With evGW0, we obtain for Tl3TaS4 in #217 (cell and ions relaxed in r2SCAN+rVV10) a calculated minimum direct energy gap of 3.80 eV. Experiment gives it a band gap of 2.7 eV (optical absorption edge). With revPBE, we obtain for aluminum nitride a calculated minimum direct energy gap of 3.94 eV. Measurements on it find a band gap of 6.28 eV (wurtzite, 300 K). With r2SCAN0, we obtain for thenardite-type cadmium orthosilicate a calculated minimum direct energy gap of 4.51 eV. With CAM-B3LYP, we obtain for MgO in Fm-3m (on the r2SCAN structure) a calculated minimum direct energy gap of 9.93 eV. In experiments on MgO (Fm-3m), the band gap is 7.5 eV (rocksalt, approximate value). With r2SCAN0, we obtain for sulvanite copper niobium sulfide a calculated minimum direct energy gap of 4.04 eV. With r2SCAN+rVV10, corrected for spin-orbit coupling, we obtain for wurtzite magnesium telluride a calculated minimum direct energy gap of 2.90 eV. Experiment gives it a band gap of 3.49 eV (β, wurtzite, direct). Calculations on gold(III) chloride in #14 with HSE06+D3 yield a calculated minimum direct energy gap of 2.59 eV. Calculations on LuFe2O4 in #166 with HSEsol yield a calculated minimum direct energy gap of 1.46 eV. As measured, it has a band gap of 0.5 eV (optical spectroscopy). Calculations on pseudowollastonite-type strontium metasilicate with HSE06+D3 yield a calculated minimum direct energy gap of 6.60 eV. Calculations on calcium iodide in #164 (cell and ions relaxed in r2SCAN+rVV10) with LC-ωPBE yield a calculated minimum direct energy gap of 9.98 eV. Calculations on gray arsenic with PBE0 (remark: it relaxed far from the starting structure) yield a calculated minimum direct energy gap of 2.90 eV. Experimentally, As (orthorhombic, Cmce) has a band gap of 0.3 eV (approximate, electrical gap, conductivity vs temperature). Calculations on Nd4InSbS9 in #96 with r2SCANh (remark: 4f levels left out) yield a calculated minimum direct energy gap of 3.18 eV. With r2SCANh, we obtain for CsCl-type cesium bromide a calculated minimum direct energy gap of 5.82 eV. Experiment gives it a band gap of 7.3 eV. Calculations on 1T-platinum disulfide (cell and ions relaxed in r2SCAN+rVV10) with HSE06 (remark: it relaxed far from the starting structure) yield a calculated minimum direct energy gap of 1.62 eV. Calculations on Pb3BiV3O12 in #9 (r2SCAN-optimized structure) with PBE0 yield a calculated minimum direct energy gap of 4.56 eV. Calculations on NaInTe2 in #140 (cell and ions relaxed in r2SCAN+rVV10) with r2SCANh yield a calculated minimum direct energy gap of 1.62 eV. With DD-RSH-CAM with spin-orbit coupling, we obtain for Ag8GeS6 in Pna21 (on the r2SCAN structure) a calculated minimum direct energy gap of 1.75 eV. Measurements on it find a band gap of 1.39 eV (single crystal, photocurrent quantum yield spectra). Calculations on alpha-tin monosulfide with PBE0 yield a calculated minimum direct energy gap of 2.30 eV. Experimentally, it has a smallest direct gap of 1.28 eV (orthorhombic puckered-layer (Pmcn), 300 K, polarized reflection/transmission). Calculations on SnP2S6 in #146 (cell and ions relaxed in r2SCAN+rVV10) with r2SCANh yield a calculated minimum direct energy gap of 2.33 eV. Calculations on rutile tin dioxide in #136 (r2SCAN-optimized structure) with evGW0 yield a calculated minimum direct energy gap of 3.53 eV. Experiment gives SnO2 (P42/mnm) a band gap of 3.47 eV (298 K). Calculations on orthorhombic iodine with PBE0 yield a calculated minimum direct energy gap of 2.81 eV. When it is measured, the band gap is 1.3 eV. Calculations on potassium lead chloride in #14 (cell and ions relaxed in r2SCAN+rVV10) with evGW0 (remark: it relaxed far from the starting structure) yield a calculated minimum direct energy gap of 5.98 eV. When it is measured, the band gap is 4.79 eV (monoclinic). Calculations on rock-salt CaO in Fm-3m (on the r2SCAN structure) with PBE0 yield a calculated minimum direct energy gap of 6.48 eV. When it is measured, the smallest direct gap is 6.88 eV (NaCl structure, 2 K, at X). With BEEF-vdW, we obtain for matlockite-type BaClF in P4/nmm a calculated minimum direct energy gap of 5.70 eV. Calculations on CuCd(SeO3)2 in #14 (r2SCAN-optimized structure) with mBJ yield a calculated minimum direct energy gap of 3.34 eV. With optB88-vdW, we obtain for zincblende boron nitride a calculated minimum direct energy gap of 8.85 eV. Experimentally, BN (hexagonal (layered), P63/mmc) has a smallest direct gap of 6.42 eV (film, 300 K, photocurrent excitation spectroscopy). With revPBE+D3, we obtain for La10OSe14 in #142 a calculated minimum direct energy gap of 1.55 eV. With HSE06, we obtain for scheelite-type lead molybdate (r2SCAN-optimized structure) a calculated minimum direct energy gap of 3.89 eV. With PBE0, we obtain for yttrium platinum antimonide in #216 a calculated minimum direct energy gap of 1.47 eV. As measured, YPtSb (F-43m) has a band gap of 0.16 eV (high-temperature resistivity). With r2SCAN0, we obtain for manganese germanium diphosphide in #122 a calculated minimum direct energy gap of 3.21 eV. With r2SCAN0, we obtain for RuIn3 in #136 (r2SCAN-optimized structure) a calculated minimum direct energy gap of 1.82 eV. Calculations on Cd4As2Br3 in #205 with LAK yield a calculated minimum direct energy gap of 1.41 eV.